Calculations on ZrWTiN$_{2}$ (Cc, monoclinic) with DFT (r2SCAN) yield a formation energy of -1.17 eV/atom.
Calculations on Cu2IrHg (P4/mmm) (on the lattice of Cu2IrZn) with DFT (r2SCAN) yield a lowest optical phonon at the zone centre (negative if imaginary) of 104.0 cm⁻¹.
Calculations on Ca$_{2}$HgO$_{3}$ (R-3m, rhombohedral) with DFT (r2SCAN) yield a lowest optical phonon at the zone centre (negative if imaginary) of 97.17 cm⁻¹.
In the lab, Cu2CdSnSe4 (I-42m) shows a band gap of 0.89 eV. With hybrid DFT (HSE06), we obtain for stannite-type copper cadmium tin selenide a calculated band gap of 0.72 eV.
Calculations on nickel stannate (R3c, rhombohedral) with DFT (PBEsol) (remark: not the ground state) yield a bulk modulus of 188 GPa.
With evGW@r2SCAN, we obtain for Rb$_{2}$TlPO$_{4}$ (Imm2, orthorhombic) (on the lattice of K2TlPO4) a calculated smallest direct gap of 6.678 eV.
Calculations on BaAg$_{2}$Sn (R-3m, rhombohedral) with SevenNet-0 (machine-learned potential) yield a lowest optical phonon at the zone centre (negative if imaginary) of 37.77 cm⁻¹.
Calculations on 2H-BaNiO3 (P63/mmc) (+1% biaxial strain in the (0001) plane) with rev-vdW-DF2 yield a calculated band gap of 1.18 eV.
With DFT (r2SCAN), we obtain for Sc$_{4}$GeSe$_{2}$P (P2/m, monoclinic) (remark: without LO-TO splitting) a highest zone-center phonon frequency of 318 cm-1.
With MACE-MPA-0 (machine-learned potential), we obtain for Ru$_{3}$Rh$_{2}$Ag (P3m1, trigonal) a bulk modulus of 234 GPa.
With hybrid DFT (HSE06), we obtain for CaMgBi (I4/mmm) a calculated band gap of 0.00 eV.
Calculations on LiRhF$_{6}$ (R-3, rhombohedral) with PBEsol+SOC yield a net magnetic moment of 0.25 μB/atom.